r²SCAN with semicore states gives an O atom (bonded to 1 Ga and 3 Zn at 1.86 to 2.27 Å) in amorphous 1:3:6 indium-gallium-zinc oxide (quenched structure 2, no defects) (remark: such values missed their lab check; a learned potential made the glass) a ¹⁷O quadrupolar coupling constant C_Q of 2.44 MHz.
HSE06 on r²SCAN geometries gives a Zn atom (bonded to 4 O at 1.84 to 2.00 Å) in amorphous 2:3:1 indium-gallium-zinc oxide (quenched structure 2, no defects) (remark: such values missed their lab check; a learned potential made the glass) a ⁶⁷Zn C_Q of -25.0 MHz.
harmonic transition-state theory on r²SCAN+rVV10//rev-vdW-DF2 gives the reaction TaBr2* → TaBr* + Br* on Si-terminated TaSi2(10-12) (remark: the same calculation in rev-vdW-DF2 missed its lab check on barriers) a 200 °C forward rate constant, log10(k/s⁻¹) of 9.2, a 300 °C forward rate constant, log10(k/s⁻¹) of 9.8, a 400 °C forward rate constant, log10(k/s⁻¹) of 10.2 and a log10 of the reverse rate constant in s⁻¹ at 300 °C, per site at unit coverages of 8.2.
r2SCAN meta-GGA gives an O atom (bonded to 2 In and 1 Ga; 3.87 Å from the defect) at an O vacancy holding one H (charge -1; as H on metal; the missing O was bonded to 2 In and 2 Ga; nearest metals Ga at 1.9 Å, Ga at 2.4 Å, In at 2.5 Å, In at 2.6 Å and In at 2.7 Å) in amorphous ternary oxide containing indium and gallium in a mole ratio of 1 to 2 (remark: not checked against measurements; a learned potential made the glass; metals trap two of the electrons, and in HSE06 such forms are almost never as stable as charge +1; without the cell's charged background, about 0.2 eV higher per unit of positive charge; with the core hole its sign may differ) an O 1s binding energy shift without final-state effects, relative to the O average in the defect-free film of -0.12 eV and an O 1s BE shift (initial state only, same atom, defective minus pristine) of -0.05 eV.
r2SCAN meta-GGA gives an O atom (bonded to 2 In and 1 Zn; 2.95 Å from the defect) at an O vacancy holding one H (charge +1; as H on metal; the missing O was bonded to 1 In, 1 Ga and 2 Zn; nearest metals Ga at 1.7 Å, Zn at 2.1 Å, In at 2.5 Å, Zn at 2.8 Å and Zn at 3.5 Å) in amorphous In-Ga-Zn oxide (In:Ga:Zn = 4:2:3) (remark: such values missed their lab check; a learned potential made the glass) a ¹⁷O quadrupolar coupling constant C_Q of 4.67 MHz and an EFG asymmetry parameter η of 0.56.
r²SCAN on r²SCAN+rVV10 geometries predicts that the reaction Si-N + HF → Si-F + H-N of one molecule with one Si-N bond in amorphous hydrogenated silicon carbonitride (a-SiCN:H) containing 39 at.% hydrogen (Si36N22C28H54 model) (at one 1.77 Å bond picked for a low transition state, with the attacked Si bonded to 1 H and 3 N, and the leaving N to 1 H and 2 Si at angles of 114° and 126° to the bond) (remark: barely checked against measurements; the glass is a bond-switching model; probably about 0.2 eV too low, to judge by coupled cluster on molecules; the highest of 2 saddles) has a ΔE‡ (relative to the separated gas molecule and glass) of -0.19 eV and an activation energy relative to the molecule's lowest-energy state next to the bond of 0.42 eV.
a collision-limit estimate on ωB97M-V//PBE0-D3(BJ) gives the gas-phase reaction MgCp(NiPr2) → MgCp + NiPr2 (remark: not checked against measurements) a log10 of the upper limit to the high-pressure-limit rate constant (s⁻¹) at 200 °C of -15.3, a log10 of the upper limit to the high-pressure-limit rate constant (s⁻¹) at 300 °C of -9.4 and a log10 of the upper limit to the high-pressure-limit rate constant (s⁻¹) at 400 °C of -5.2.
PBEsol ΔSCF on r²SCAN+rVV10 geometries predicts that a surface Ga atom (bonded to 4 O, and to N of the adsorbate; 2.3 Å below the adsorbate-free surface's top heavy atom) beside intact adsorbed NH3 on amorphous InGaZnO4 with 6.9 OH per nm² (coverage 0.86 per nm²) (remark: its lab check passed, but had no case like this; one small patch, and a learned potential made the glass; the surface is metastable, as it has a lower form) has a Ga 2p3/2 chemical shift referenced to the substrate's own Ga 2p3/2 line of 0.52 eV.
r2SCAN meta-GGA predicts that Ru7B3 (P63mc) has a lattice parameter a of 7.460 Å and a lattice constant c of 4.704 Å. Experiment gives it a = 7.467, c = 4.713 Å (hexagonal Ru7B3, X-ray diffraction).
r2SCAN meta-GGA predicts that a random bcc Mo0.5Ti0.5 alloy (remark: this method probably overstates the magnetism) has a mean magnetic moment of Mo of 0.00 μB and a mean magnetic moment of Ti of 0.06 μB.
HSE06 hybrid DFT gives a vacancy of Se beside a vacancy of Se in the same plane in free-standing monolayer 1T-HfSe2 (remark: a shallow level, mostly set by the cell's size; depends on the cell's size; an unsure charge correction; such values missed their lab check) a (+/2+) level relative to the valence band maximum of 0.85 eV, a (+/2+) level's depth below the conduction band minimum of 0.51 eV and a charge-state transition energy E(+2/+1) on the absolute vacuum scale of -5.29 eV.
optB88-vdW//rev-vdW-DF2 predicts that an adlayer of CO on Si-terminated TiSi(210) (axes b < c < a) (0.97 nm² cell) (remark: not checked against measurements) has a ΔE_ads per adsorbate (mean, 10.3 nm^-2, negative = exothermic) of -1.15 eV and a ΔE_ads per adsorbate (mean, 13.3 nm^-2, negative = exothermic) of -0.89 eV.
r2SCAN meta-GGA gives V_O with 2 added H near the a-SiO2/a-InGaZnO4 interface (at a depth of 0.3 Å in amorphous SiO2 from interface 1) (remark: one site in one model; a metastable level in HSE06; the same calculation in HSE06 missed its lab check) a (+1/0) charge transition level above the a-InGaZnO4 VBM of 0.13 eV.
a mean-field microkinetic model on rev-vdW-DF2 (worse than guessing on published processes) gives thermal ALD of MoSi2 on Si-terminated tetragonal MoSi2(112) using MoI4 and then Si2H6 (doses: 10 Pa for 2 s then 100 Pa for 10 s, with 5 s purges) (remark: this model missed its lab check; growth from the precursor alone may be false; some by-products' volatility is assumed; saturation is unsure, as dense layers rebuild the surface; rests on which adsorbates are assumed to crowd each other; the precursor may go on decomposing, so the real window may end far lower; the film may be impure; a dose's limit may be the assumed depth at some temperatures) a bottom of the ALD process temperature window, scan of 50–400 °C of 200 °C and an ALD process window, max. temperature (50–400 °C scanned) of 375 °C.
HSE06 hybrid DFT predicts that bismuth incorporated on the silicon sublattice (Bi_Si) in beta-Si3N4 (spin magnetic moments of 0 and 1 μB in charge states -1 and -2, respectively) (remark: it has rearranged away from the named sites; such energies were too low in their lab check) has an optical ionization energy (vertical) for electron detrapping from charge -2 of 1.94 eV and an Eem for hole capture at q = -2 (vertical, if radiative) of 3.82 eV.
r²SCAN+rVV10 predicts that C2H6 adsorbed on bare monoclinic HfO2(-111) (coverage 0.76 per nm², intact) has a q_ads (Bader, net) of 0.01 e and a vacuum level shift ΔE_vac due to adsorption of -0.27 eV.